DFT results

Calculations on the Nb-Zn compound NbZn3 (space group Pm-3m) (fixed VZn3 cell) with r2SCAN yield a density of states within about 0.2 eV of the Fermi energy of 0.294 states/eV per atom and an average v_F of 6.192 10⁵ m/s.
Calculations on ScNbN2Br2 (space group P-6m2) (on the lattice of ScNbN2I2) with rSCAN yield a density of states within about 0.2 eV of the Fermi energy of 0.860 states/eV per atom.
With PBEsol, we obtain for AlB2-type TaB2 (space group P6/mmm) (under 4 GPa) a density of states within about 0.2 eV of the Fermi energy of 0.329 states/eV per atom and an average v_F of 8.935 10⁵ m/s.
Calculations on face-centered tetragonal In (biaxially strained by +3.6% in the (001) plane) with LDA yield a density of states within about 0.2 eV of the Fermi energy of 0.505 states/eV per atom and an average v_F of 13.48 10⁵ m/s.
With optB86b-vdW, we obtain for ordered VS0.5Se1.5 (space group P3m1) (biaxially strained by +1% in the (0001) plane) a density of states within about 0.2 eV of the Fermi energy of 0.453 states/eV per atom, a spin polarization P close to the Fermi level of -34.64 % and a maximum local spin moment of 0.839 μ_B.
With r2SCAN, we obtain for NbHfSe2Te2 (space group P-6m2) (under 3 GPa) a density of states within about 0.2 eV of the Fermi energy of 0.604 states/eV per atom.
Calculations on the lanthanum cobalt iodide La2Co2I (space group P-6m2) with PBE yield a density of states within about 0.2 eV of the Fermi energy of 0.889 states/eV per atom.
Calculations on FeB-type TiSi (space group Pnma) (+3% uniaxial strain along [100]) with PBEsol yield a density of states within about 0.2 eV of the Fermi energy of 0.324 states/eV per atom, a strain energy of 6.649 meV per atom and a uniaxial stress σ (positive in tension) of 4.915 GPa.
With PW91, we obtain for bcc W (under biaxial strain of +1.5% in the (110) plane, other dimensions fixed) a density of states within about 0.2 eV of the Fermi energy of 0.474 states/eV per atom, an average v_F of 7.764 10⁵ m/s, a strain energy of 14.63 meV per atom and a mean in-plane stress σ_∥ (positive = tensile) of 9.562 GPa.
Calculations on Al3NAsSb (space group P3m1) with PBEsol yield a density of states within about 0.2 eV of the Fermi energy of 0.229 states/eV per atom.
With LDA, we obtain for InGaPSb (space group Pm) a density of states within about 0.2 eV of the Fermi energy of 0.079 states/eV per atom.
With PBEsol, we obtain for MnFe3Ni4 (space group P2/m) a density of states within about 0.2 eV of the Fermi energy of 0.942 states/eV per atom, a spin polarization P close to the Fermi level of 10.82 % and a maximum local spin moment of 2.508 μ_B.
Calculations on Sn2Si3Ge5 (space group R3m) (-0.75% biaxial strain in the (11-20) plane) with PBE yield a density of states within about 0.2 eV of the Fermi energy of 0.057 states/eV per atom, a strain energy of 1.268 meV per atom and a mean in-plane stress σ_∥ (positive = tensile) of -1.006 GPa.
With WC, we obtain for the lead tantalum telluride PbTaTe3 (space group P63/mmc) a density of states within about 0.2 eV of the Fermi energy of 0.565 states/eV per atom.
With PBE, we obtain for the Ir-Pt-Al compound IrPtAl2 (space group P4/mmm) (biaxially strained by +1% in the (001) plane) a density of states within about 0.2 eV of the Fermi energy of 0.258 states/eV per atom, an average v_F of 7.990 10⁵ m/s, a strain energy of 1.949 meV per atom and a mean in-plane stress σ_∥ (positive = tensile) of 1.955 GPa.
Calculations on the Ta-W-Rh-Cu compound TaWRh3Cu (space group R3m) (fixed TaWCo3Cu cell) with PBE yield a density of states within about 0.2 eV of the Fermi energy of 0.869 states/eV per atom.
Calculations on alpha-Fe with r2SCAN yield a density of states within about 0.2 eV of the Fermi energy of 0.667 states/eV per atom, an average v_F of 5.076 10⁵ m/s, a spin polarization P close to the Fermi level of -65.95 % and a maximum local spin moment of 2.885 μ_B. When it is measured, the ordered moment is 2.2 μB (for Fe, polarized neutron diffraction).
Calculations on TiCrCSi (space group R3m) (at 6 GPa) with r2SCAN yield a density of states within about 0.2 eV of the Fermi energy of 0.873 states/eV per atom and an average v_F of 2.443 10⁵ m/s.
Calculations on CoCuSi2 (space group Pmc21) (+2.25% biaxial strain in the (001) plane, other dimensions held) with PBEsol yield a density of states within about 0.2 eV of the Fermi energy of 0.332 states/eV per atom and a mean in-plane stress σ_∥ (positive = tensile) of 7.032 GPa.
Calculations on the Co-Cu compound Co2Cu (space group P-3m1) with PBEsol yield a density of states within about 0.2 eV of the Fermi energy of 0.757 states/eV per atom, an average v_F of 3.682 10⁵ m/s, a spin polarization P close to the Fermi level of -55.82 % and a maximum local spin moment of 1.570 μ_B.
With PBEsol, we obtain for B2 NiAl a density of states within about 0.2 eV of the Fermi energy of 0.413 states/eV per atom, an average v_F of 7.030 10⁵ m/s, an arithmetic mean of the Voigt and Reuss shear moduli of 78.39 GPa, a Hill-averaged Young's modulus of 204.6 GPa, a stiffness matrix element C11 of 223.8 GPa and a stiffness matrix element C12 of 150.2 GPa. When it is measured, the shear modulus is 71.5 GPa (B2, 298 K), the Young's modulus is 206 GPa (B2), the C11 is 212 GPa (B2, single crystal, 298 K) and the C12 is 143.2 GPa (single crystal).
Calculations on LaRh2B2C (space group I4/mmm) with PBEsol yield a density of states within about 0.2 eV of the Fermi energy of 0.386 states/eV per atom.
With r2SCAN, we obtain for ScGe2TaS6 (space group Fm-3m) a density of states within about 0.2 eV of the Fermi energy of 0.216 states/eV per atom.
With r2SCAN+rVV10, we obtain for the niobium oxide NbO (space group Pm-3m) a density of states within about 0.2 eV of the Fermi energy of 0.331 states/eV per atom.
Calculations on WC-type MoP with vdW-DF-C09 yield a density of states within about 0.2 eV of the Fermi energy of 0.384 states/eV per atom and an average v_F of 6.293 10⁵ m/s.
Calculations on monoclinic CoGe (biaxially strained by +2.4% in the (001) plane) with r2SCAN yield a density of states within about 0.2 eV of the Fermi energy of 0.527 states/eV per atom.
With PBE, we obtain for Ag2CuIn3Sn2 (space group Pm) (+2.25% shear strain between [010] and [100]) a density of states within about 0.2 eV of the Fermi energy of 0.377 states/eV per atom, a strain energy of 0.156 meV per atom and a shear stress of 0.141 GPa.
With r2SCAN, we obtain for ordered Cd0.1Zn0.9 (space group Amm2) (biaxially strained by +0.75% in the (001) plane) (remark: doubtful: the k-mesh, or the interpolation on it, may be too coarse) a density of states within about 0.2 eV of the Fermi energy of 0.231 states/eV per atom.
Calculations on ScBN2 (space group P4/mmm) with PBE yield a density of states within about 0.2 eV of the Fermi energy of 0.174 states/eV per atom, an average v_F of 4.595 10⁵ m/s, an arithmetic mean of the Voigt and Reuss shear moduli of 122.8 GPa, a Hill-averaged Young's modulus of 306.0 GPa, a stiffness matrix element C11 of 430.1 GPa and a stiffness matrix element C12 of 41.94 GPa.
Calculations on Fe2OS (space group P-6m2) (at 10 GPa) with optB88-vdW yield a density of states within about 0.2 eV of the Fermi energy of 1.065 states/eV per atom, an average v_F of 2.046 10⁵ m/s, a spin polarization P close to the Fermi level of -65.42 % and a maximum local spin moment of 1.306 μ_B.
Calculations on CdI2-type PtSe2 ([0001] axis strained uniaxially by -1%) with r2SCAN yield a density of states within about 0.2 eV of the Fermi energy of 0.196 states/eV per atom and an average v_F of 4.771 10⁵ m/s.
With PBEsol, we obtain for WMo7 (space group P2/m) (+3.6% shear strain between [001] and [010]) a density of states within about 0.2 eV of the Fermi energy of 0.631 states/eV per atom, a strain energy of 7.254 meV per atom and a shear stress of 4.332 GPa.